Benchmark for stannite Cu2CdGeSe4 (I-42m)

Lattice constant c. Calculations give 11.08 Å with DFT (r2SCAN), 11.02 Å with DFT (PBEsol) and 11.15 Å with hybrid DFT (HSE06). Experiment gives 11.056 Å (stannite, 300 K), 11.053 Å (tetragonal stannite, diffraction) and 11.051 Å (powder X-ray diffraction).